Calculated properties

We ran r2SCAN+D3(BJ) on monoclinic ordered InTe0.25Se0.5S0.25 (Cm) (-1.5% biaxial strain in the (100) plane) and found that its energy difference ΔE with respect to the unstrained lattice is 3.595 meV/atom and its average in-plane stress (tensile positive) is -1.289 GPa.
We ran rVV10 on monoclinic B1 Cu1 O2 (C2/c) and found that its heat of formation is -1.61 eV/atom.
When trigonal P1 Si1 (P-3m1) (+1% biaxial strain in the (0001) plane, other dimensions held) is calculated with r2SCAN+D3(BJ), the average nearest-neighbor distance is 2.268 Å, the shortest center-to-vertex distance in the P coordination polyhedron is 2.268 Å and the longest P–neighbour distance in the first coordination sphere is 2.268 Å.
We ran LDA on monoclinic ordered Ga0.5Al0.5P0.75Sb0.25 (C2) (at 3 GPa) and found that its calculated electronic band gap is 0.96 eV.
We ran r2SCAN on FeB-type TiSi (Pnma) (+0.5% biaxial strain in the (001) plane) and found that its lattice parameter a is 6.536 Å, its b-axis lattice constant is 3.653 Å, its c is 4.975 Å, its crystallographic density Dx is 4.247 g cm⁻³, its average nearest-neighbor distance is 2.479 Å and its shortest center-to-vertex distance in the Si coordination polyhedron is 2.397 Å. Experiment gives TiSi (Pnma) a = 6.55, b = 3.64, c = 4.99 Å (published cell of synthetic TiSi, on the paper's own axes). Experiment gives unstrained TiSi (yeite, FeB type, Pnma) a density of 4.24 g/cm³ (single crystal, calculated from EBSD cell and empirical formula).
We ran MVS on In7P4Sb3 (R3m) and found that its calculated electronic band gap is 0.35 eV.
When orthorhombic Li2 S1 Se2 Si1 (Cmc21) is calculated with HLE16, the calculated electronic band gap is 2.96 eV.
We ran PBEsol on BaCuZn3 (I4mm) and found that its average DOS within approximately ±0.2 eV of the Fermi level is 0.602 states/eV per atom, its ħω_p (directional average) is 5.321 eV, its Drude ħω_p (ab-plane component) is 5.691 eV, its c-axis unscreened plasma energy is 4.492 eV, its product of resistivity and electron mean free path, averaged over directions is 11.19 10⁻¹⁶ Ω m² and its ρλ figure of merit for basal-plane transport is 9.806 10⁻¹⁶ Ω m².
When MgZn5O6 (C222) is calculated with RS-DDH+SOC, the calculated Eg^dir is 3.494 eV.
When Na2CdF6 (Fm-3m) is calculated with WC (remark: doubtful: a missing or small moment may come from starting with too little spin, or none), the calculated electronic band gap is 0.00 eV.
When tetragonal Co1 Ru1 Y4 (I422) is calculated with HSE06, the calculated electronic band gap is 0.00 eV.
We ran r2SCAN on Sn4GeSe6 (C2/m) and found that its average DOS within approximately ±0.4 eV of the Fermi level is 0.364 states/eV per atom, its frequency of the highest optical mode at Γ in the computed cell is 167.6 cm⁻¹ and its energy of mixing ΔE_mix (reference states: Sn5Se6 and Ge5Se6, both in space group C2/m) is 4.131 meV/atom.
When orthorhombic Bi2 O7 Sr2 (Imma) is calculated with r2SCAN+D3(BJ), the calculated Eg^dir is 1.087 eV.
When monoclinic ordered MgTe0.25S0.75 (Cm) is calculated with PBEsol, the one-third of the trace of the high-frequency dielectric tensor is 4.624 and the n∞ (orientational average) is 2.150.
We ran LAK on cubic Mo1 Zn4 Zr1 (F-43m) and found that its average DOS within approximately ±0.2 eV of the Fermi level is 0.392 states/eV per atom.
When monoclinic In1 Nb1 S4 (P2/c) is calculated with PBEsol, the V/N is 20.9 A^3/atom.